Sn₃ZnO₄ (space group Amm2), Sb substituting for Zn (Sb_{Zn}) (site 1 of 2), on 1 of 4 sublattice sites by LDA → calculated largest gap near EF 0.428 eV, calculated energy gap between occupied and unoccupied states 0.000 eV
Ga₅Al₃N₈ (space group Pm) by r2SCAN → calculated largest gap near EF 3.050 eV, calculated energy gap between occupied and unoccupied states 3.050 eV
wurtzite-derived MgGeN₂, As substituting for N (As_{N}) (site 2 of 2), on 1 of 16 sublattice sites by PBEsol → calculated largest gap near EF 1.867 eV, calculated energy gap between occupied and unoccupied states 1.867 eV [experiment: MgGeN2 (Pna21): band gap 4.28 eV (film, optical transmittance)]
GeAs₂, neutral Ge on the As site (Ge_{As}) (site 4 of 4) in a sheet, 48 atoms per supercell by PBEsol → calculated largest gap near EF 0.675 eV, calculated energy gap between occupied and unoccupied states 0.000 eV
Ti2Ni-type Hf₂Pt, Ti substituting for Hf (Ti_{Hf}) (14-fold site), on 1 of 16 sublattice sites by HSE06 → calculated largest gap near EF 0.353 eV, calculated energy gap between occupied and unoccupied states 0.353 eV
In₂B₂₅P₂₇ (space group Imm2), two dopants in close proximity by HSE06 → calculated largest gap near EF 0.985 eV, calculated energy gap between occupied and unoccupied states 0.985 eV, pair association energy (negative favors association) -0.360 eV
SnSi₅C₆ (space group R3), Sb substituting for Si (Sb_{Si}) (site 2 of 3), 20% Sb doping by PBEsol+D3(BJ) → calculated largest gap near EF 1.865 eV, calculated energy gap between occupied and unoccupied states 0.000 eV
Rb₂SeCl₆ (space group Fm3̄m), neutral Cl on the Se site (Cl_{Se}), 36 atoms per supercell by HISS → calculated largest gap near EF 0.940 eV, calculated energy gap between occupied and unoccupied states 0.792 eV, net magnetic moment of the simulation cell (spin only) 1 Bohr magnetons, largest local spin magnetic moment μ_spin 0.416 Bohr magnetons
Pb₂SnS₂Se (space group P1), neutral native Sn interstitial (Snᵢ), 36 atoms per supercell by HSE12s → calculated largest gap near EF 0.564 eV, calculated energy gap between occupied and unoccupied states 0.564 eV
FrOsF6 (space group R-3), neutral F interstitial, 24-atom cell by HSE06 (remark: doubtful) → calculated largest gap near EF 2.141 eV, calculated energy gap between occupied and unoccupied states 1.184 eV, net magnetic moment of the simulation cell (spin only) 8 Bohr magnetons, largest local spin magnetic moment μ_spin 2.339 Bohr magnetons
MgZn₆O₇ (space group Imm2), neutral native O interstitial (Oᵢ), 28 atoms per supercell by HSE06 → calculated largest gap near EF 2.881 eV, calculated energy gap between occupied and unoccupied states 2.881 eV
skutterudite IrAs₃, P substituting for As (P_{As}), on 1 of 24 sublattice sites by HSE06 → calculated largest gap near EF 0.767 eV, calculated energy gap between occupied and unoccupied states 0.767 eV
SrSi2-type BaSi₂, Mg substituting for Si (Mg_{Si}), on 1 of 16 sublattice sites by HSE06 → calculated largest gap near EF 0.248 eV, calculated energy gap between occupied and unoccupied states 0.248 eV [experiment: undoped BaSi2 (orthorhombic): band gap 1.3 eV (polycrystal, resistivity vs temperature)]
Ga5AlN6 (space group C222), neutral N interstitial, 24-atom cell by DD-r2SCANH (remark: doubtful) → calculated largest gap near EF 2.665 eV
K₂P₃ (space group Fmmm) by r2SCAN+D3(BJ)-ATM → calculated largest gap near EF 0.958 eV, calculated energy gap between occupied and unoccupied states 0.958 eV
Cd2Zn2S3Se (space group P2), Sb substituting for Se, 1 in 4 by r2SCAN+D3(BJ)-ATM → calculated largest gap near EF 0.831 eV, calculated energy gap between occupied and unoccupied states 0.328 eV
davemaoite (CaSiO₃) (space group Pm3̄m) by r2SCAN+rVV10 → calculated largest gap near EF 4.902 eV, calculated energy gap between occupied and unoccupied states 4.902 eV
orthorhombic perovskite SrZrO₃ (space group Pnma), P substituting for O (P_{O}) (site 2 of 2), 8.33% P doping by LDA (remark: doubtful: the moment doesn't fit the electron count, so bands are partly filled on this k-mesh) → calculated largest gap near EF 1.289 eV, calculated energy gap between occupied and unoccupied states 0.000 eV
AuBiO₂ (space group C2/m) by DD-RSH-CAM → calculated largest gap near EF 2.491 eV, calculated energy gap between occupied and unoccupied states 2.491 eV
Zn₆S₂Se₃Te (space group P4̄m2), neutral Zn vacancy (V_{Zn}) (site 3 of 3), 24 atoms per supercell by WC (remark: doubtful: the moment doesn't fit the electron count, so bands are partly filled on this k-mesh) → calculated largest gap near EF 1.431 eV, calculated energy gap between occupied and unoccupied states 0.000 eV
Sr₂YSbO₆ (space group R3̄), Hf substituting for Y (Hf_{Y}), 25% Hf doping by HSE06 → calculated largest gap near EF 5.074 eV, calculated energy gap between occupied and unoccupied states 0.000 eV
Mg₃ZnSn₂O₈ (space group Imm2) by GW (G0W0@r2SCAN) → calculated largest gap near EF 4.628 eV, calculated energy gap between occupied and unoccupied states 4.628 eV
Ga₂Al₅GeSb₈ (space group C2), far configuration by HSE06 → calculated largest gap near EF 0.339 eV, calculated energy gap between occupied and unoccupied states 0.000 eV
Sc₇InN₈ (space group Pmmm) by HISS → calculated largest gap near EF 1.883 eV, calculated energy gap between occupied and unoccupied states 1.883 eV